{"formula": "delta-MoN", "sg": "P6₃mc", "case": "O on the N site (site 2 of 2), site fraction 1/16", "xc": "PBE", "substitution energy [eV]": -1.14}
{"formula": "SnPtSe4", "sg": "P21/m", "case": "sheet, 2 layers", "xc": "HSE06@PBE", "electron affinity [eV]": 4.55}
{"formula": "Al₅InTeSe₃S₂", "case": "isolated sheet", "xc": "PBE", "remark": "doubtful: it includes the strain energy of another functional's geometry", "energy of mixing from In6TeSe3S2 and Al6TeSe3S2 as such sheets [meV/atom]": 2.281}
{"formula": "rhombohedral sodium bismuth sulfide (NaBiS₂)", "sg": "R3̄m", "expt.": "NaBiS2 (alloy, Fm-3m): band gap 1.4 eV (nanostructure, optical absorption)", "xc": "rSCAN", "theoretical smallest direct gap [eV]": 1.934}
{"formula": "rhombohedral ordered Ga₀.₅Al₀.₅Sb", "sg": "R3m", "case": "neutral missing Sb atom (next to 1 Al and 3 Ga), vs. pure elements, 28 atoms/cell", "xc": "r2SCAN", "remark": "doubtful: it includes the strain energy of another functional's geometry", "formation energy [eV]": 3.58}
{"formula": "monoclinic barium gallium selenide (BaGa₄Se₇)", "sg": "Pc", "case": "Sb on the Se site (site 7 of 7), site fraction 1/14", "xc": "PBEsol", "remark": "doubtful", "substitution energy [eV]": 1.91}
{"formula": "Ruddlesden–Popper KLaTiO₄", "case": "(100) facet, 7.6 Å slab", "expt.": "bulk KLaTiO4 (P4/nmm): band gap 4.09 eV (powder)", "xc": "PBEsol", "theoretical band gap [eV]": 2.97}
{"formula": "Fe4Ni", "sg": "C2/m", "expt.": "Fe0.8Ni0.2 (alloy, ε (hcp), P63/mmc): bulk modulus 171.8 GPa (high-pressure phase, extrapolated to zero pressure, diamond-anvil XRD)", "xc": "PET-OMat-S (machine-learned potential)", "bulk modulus [GPa]": 156}
{"formula": "tetragonal Sr₄Hf₂ZrTiO₁₂", "sg": "P4/m", "xc": "PBEsol", "formation energy [eV/atom]": -3.42}
{"formula": "trigonal indium gallium nitride (In₅GaN₆)", "sg": "P31m", "xc": "HSE06", "theoretical smallest direct gap [eV]": 0.970}
{"formula": "B20 NiSi", "sg": "P213", "expt.": "NiSi (Pnma): volume 12.15 Å³/atom (diffraction)", "xc": "LDA", "volume [Å³/atom]": 10.8}
{"formula": "orthorhombic W-Mo compound W₂Mo", "sg": "Fmmm", "case": "(010) facet, 6.7 Å slab", "xc": "PBE", "remark": "doubtful: it includes the strain energy of another functional's geometry", "surface energy [J/m2]": 3.25}
{"formula": "arsenopyrite (FeAsS)", "case": "(100) facet, 15.6 Å slab", "xc": "PBEsol", "remark": "doubtful", "ionization energy [eV]": 4.79}
{"formula": "TiNiSi2", "sg": "Pmmn", "case": "(001) surface, 14.5 Å film", "xc": "PBEsol", "mean distance to the nearest neighbour [Å]": 2.356, "distance between the film's outermost nuclei [Å]": 12.63, "shortest distance between two atoms [Å]": 2.276}
{"formula": "monoclinic Sn₂Si₃CGe₄", "sg": "Cm", "case": "(010) facet, 3.9 Å slab", "xc": "PW91", "electron affinity [eV]": 4.17}
{"formula": "monoclinic niobium tin platinum sulfide (NbSnPtS₆)", "sg": "Cm", "case": "isolated sheet, number of layers: 2", "xc": "PBE+D3(BJ)", "mean distance to the nearest neighbour [Å]": 2.430, "height between the outermost atoms [Å]": 8.753, "mean spacing of the layers [Å]": 5.668}
{"formula": "beta-cristobalite SiO2", "sg": "I-42d", "case": "neutral O vacancy, 24-atom cell, O-rich", "xc": "PBEsol", "formation energy [eV]": 5.19}
{"formula": "rhombohedral GeCrTe₃", "sg": "R3̄", "case": "isolated sheet, 1-layer", "expt.": "bulk GeCrTe3 (R-3): band gap 0.6 eV (indirect, approximate)", "xc": "r²SCAN+rVV10", "theoretical band gap [eV]": 0.50}
{"formula": "tetragonal lead tin oxide (PbSnO₂)", "sg": "P4mm", "case": "isolated sheet, number of layers: 4", "xc": "rev-vdW-DF2", "cleavage energy [J/m2]": 0.74}
{"formula": "orthorhombic potassium tin chloride (KSn₂Cl₅)", "sg": "Fmmm", "case": "neutral Li at an interstitial site, 32-site supercell", "xc": "PBEsol0", "theoretical widest gap near the Fermi level [eV]": 2.350, "theoretical gap between filled and empty levels [eV]": 1.826, "net spin moment of the cell [μB]": 1, "largest spin moment on one atom [μB]": 0.339}
{"formula": "orthorhombic molybdenum rhenium sulfide (Mo₃ReS₈)", "sg": "Pmm2", "case": "In on the Mo site (site 3 of 3), site fraction 1/6", "xc": "LDA", "remark": "doubtful: it includes the strain energy of another functional's geometry", "substitution energy [eV]": 5.42}
{"formula": "clausthalite (PbSe)", "case": "(110) facet, 19.8 Å slab", "expt.": "PbSe (Fm-3m): electron affinity 4.2 eV", "xc": "LDA", "electron affinity [eV]": 4.59}
{"formula": "monoclinic scandium aluminum indium nitride (Sc₃Al₂InN₆)", "sg": "C2/m", "xc": "optB88-vdW", "remark": "doubtful", "hole mass (harmonic mean over directions) [m_e]": 0.729}
{"formula": "LiCrSSe", "sg": "R3m", "case": "neutral Li interstitial, 28-atom cell", "xc": "PBE", "theoretical widest gap near the Fermi level [eV]": 0.813, "theoretical gap between filled and empty levels [eV]": 0.000}
{"formula": "rhombohedral ordered In₀.₈Al₀.₂P", "sg": "R3m", "case": "(112̄0) facet, 6.1 Å slab", "xc": "LDA", "ionization energy [eV]": 5.51}
{"formula": "PbZnS2", "sg": "R3m", "case": "Br substituting for S (3-fold site), 1 in 14", "xc": "LAK", "remark": "doubtful: it includes the strain energy of another functional's geometry", "substitution energy [eV]": 0.28}
{"formula": "TaC", "sg": "P63mc", "xc": "PBE", "lattice constant a [Å]": 3.425, "lattice constant c [Å]": 11.09}
{"formula": "2H-TaS₂", "sg": "P6₃/mmc", "case": "isolated sheet, number of layers: 5", "xc": "r²SCAN+D3(BJ)-ATM", "cleavage energy [J/m2]": 0.33}
{"formula": "monoclinic AlGa₃P₂As₂", "sg": "Pm", "xc": "vdW-DF", "volume [Å³/atom]": 23.6}
{"formula": "hexagonal tungsten nitride (WN)", "sg": "P6₃mc", "case": "(101̄0) facet, 10.1 Å slab", "xc": "PET-OMAD-S (machine-learned potential)", "surface energy [J/m2]": 1.26}
{"formula": "trigonal titanium platinum sulfide (TiPtS₄)", "sg": "P3̄m1", "case": "neutral Ti-on-S antisite (next to 3 Ti), vs. pure elements, 24 atoms/cell", "xc": "PBE+D3(BJ)", "formation energy [eV]": 3.11}
{"formula": "orthorhombic cobalt nickel silicide (Co₃NiSi₈)", "sg": "Cmmm", "case": "Ge on the Si site (next to 2 Co and 2 Ni), Ge doping level: 3.12%", "xc": "r2SCAN", "density of states within about 0.4 eV of the Fermi level [states/eV per atom]": 0.243}